First-principles data

Crystal; Space group; Case; Theory; Remark; Result; measured
Au6AgBa2; C2; -; r²SCAN; -; formation energy -0.56 eV/atom; -
Mn2GeWO6; R3; -; r²SCAN+U; -; "shear modulus 42 GPa; Young's modulus 118 GPa"; -
MoNi4P; P-62m; -; r²SCAN; -; volume 11.4 Å³/atom; -
V4Ni3CuTe8; Pm; -; r²SCAN+rVV10; the magnetic order is undecided; "largest atomic moment 1.70 μB; magnetisation 0.17 T; size of the spin polarisation at Fermi level 68 %; lead of parallel spins over the best other order 0.0 meV per magnetic atom"; -
PaCeCaO5F; Cm; -; r²SCAN; -; formation energy -3.85 eV/atom; -
Cd4Ru3FeSc8; Pm-3m; -; r²SCAN; -; volume 18.7 Å³/atom; -
Cr2CN; P63/mmc; -; r²SCAN; -; "energy above competing phases 166 meV/atom; states at Fermi level 0.59 per eV per atom"; -
InRuO3; Cmcm; -; r²SCAN; -; volume 10.8 Å³/atom; -
Ti6Ni3La4Ca8N18; C2/m; -; r²SCAN; -; "density 4.60 g/cm³; energy above competing phases 27 meV/atom; cohesive energy 5.54 eV/atom"; -
Zr2PtSb4; Pbam; -; r²SCAN+rVV10; -; calculated band gap 0.00 eV; -
PtRh11CrMo3; Amm2; -; r²SCAN; -; formation energy -0.23 eV/atom; -
Sc2MnBaS5; Pnma; -; r²SCAN; -; formation energy -2.00 eV/atom; -
SrNd2ZnO5; Pna21; no spin; r²SCAN; 4f levels left out; calculated least direct gap 3.55 eV; -
Au2ScRuO6; Pc; -; r²SCAN; -; formation energy -1.35 eV/atom; -
TaMg4N4; R-3m; -; r²SCAN; -; net magnetic moment 0.00 μB/atom; -
Tc3Re; Pm-3n; (221) facet; PBEsol; -; work function 4.52 eV; -
LiSi2O3N; Pc; -; evGW0; -; calculated band gap 8.03 eV; -
Fe3(HPO4)(H2PO4)(OH)6·6H2O; P1; -; r²SCAN+U+rVV10, by a search for non-collinear orders; -; net moment with spins free to turn 0.00 μB per formula unit; -
VSnO2; Pnnm; -; r²SCAN+U+rVV10; -; formation energy -1.85 eV/atom; -
InCo2Sc2; P4/mbm; (001) facet; r²SCAN; -; surface energy 1.46 J/m2; -
TaCN3; Pm; -; r²SCAN+rVV10; -; net magnetic moment 0.00 μB/atom; -
Mn3NbHfGe; P63mc; (21-30) facet; r²SCAN; -; surface energy 1.99 J/m2; -
YCrNbO7; R3m; -; r²SCAN+rVV10; -; volume 15.9 Å³/atom; -
RuSc2FeTe6; P4/mmm; -; r²SCAN+rVV10; -; "largest atomic moment 3.19 μB; magnetisation 0.02 T; size of the spin polarisation at Fermi level 4 %; lead of parallel spins over the best other order -84 meV per magnetic atom"; -
CoHf4C2; Cmcm; -; r²SCAN; -; "shear modulus 117 GPa; Young's modulus 289 GPa"; -
MnVTiZrGe2; Pmc21; (111) facet; r²SCAN; -; surface energy 1.95 J/m2; -
SiP2N4S; Pmmn; -; r²SCAN+rVV10; -; volume 15.5 Å³/atom; -
Cu6Rb7O13; Cmcm; -; r²SCAN+U; the magnetic order is undecided; "largest atomic moment 0.94 μB; magnetisation 0.02 T; lead of parallel spins over the best other order 0.0 meV per magnetic atom"; -
ThSb; Fm-3m; -; the RPA on the bulk modulus (on r²SCAN's orbitals); -; bulk modulus by the RPA 93 GPa; bulk modulus = 84 GPa (high-pressure X-ray diffraction)
GaAgS2; R-3m; -; r²SCAN; -; "density 5.66 g/cm³; energy above competing phases 172 meV/atom; cohesive energy 3.37 eV/atom"; GaAgS2 (chalcopyrite, I-42d): density = 4.72 g/cm³ (X-ray)
Nb3Mo2C; P21/m; -; r²SCAN; -; "density 8.79 g/cm³; energy above competing phases 67 meV/atom; cohesive energy 6.65 eV/atom; states at Fermi level 0.49 per eV per atom"; -
AlSi3C3N; P3m1; -; r²SCAN; -; "shear modulus 177 GPa; Young's modulus 419 GPa"; -